DFT results

[PET-OMAD-S (machine-learned potential)] alpha-LaB₃O₆, under biaxial strain of +1.2% in the (001) plane: cell volume per atom = 10.9 Å³ per atom [expt.: unstrained LaB3O6 (C2/c): volume 10.60 Å³/atom (diffraction)]
[LDA] MnPtTe2 in P-3m1: cell volume per atom = 20.1 Å³ per atom
[PBEsol] barium zirconium titanium oxide Ba₃ZrTi₂O₉ in Cmm2, under biaxial strain of +0.8% in the (100) plane: cell volume per atom = 13.7 Å³ per atom
[PBE] yttrium scandium nitride YSc₂N₃ in P3̄m1, -2% axial strain in the [0001] direction: cell volume per atom = 12.4 Å³ per atom
[PBE+D3(BJ)] GeHf3O8 in C2/m: cell volume per atom = 11.9 Å³ per atom
[r2SCAN+D3(BJ)] indium telluride InTe in R3m: cell volume per atom = 35.9 Å³ per atom [expt.: InTe (Fm-3m): volume 29.22 Å³/atom (diffraction)]
[GFN1-xTB (tight binding)] SnSiGe₂ in I4̄2d, under biaxial strain of -3% in the (001) plane: cell volume per atom = 24.5 Å³ per atom
[SevenNet-l3i5 (machine-learned potential)] hexagonal Gd₂O₃: cell volume per atom = 14.5 Å³ per atom [expt.: Gd2O3 (Ia-3): volume 15.70 Å³/atom (diffraction)]
[PBEsol+D3(BJ)] calcium zinc phosphide CaZn₂P₂ in P3̄m1, -3% axial strain in the [0001] direction: cell volume per atom = 17.5 Å³ per atom [expt.: unstrained CaZn2P2 (P-3m1): volume 19.31 Å³/atom (diffraction)]
[MACE-MPA-0 (machine-learned potential)] RuNiCoAl2 in I4mm: cell volume per atom = 12.8 Å³ per atom
[PBE] Ga7P6As in Imm2, +1% uniaxial strain along [100]: cell volume per atom = 21.3 Å³ per atom
[PBEsol] Ga₃PAs₂ in Cc, under biaxial strain of +2.25% in the (010) plane: cell volume per atom = 22.5 Å³ per atom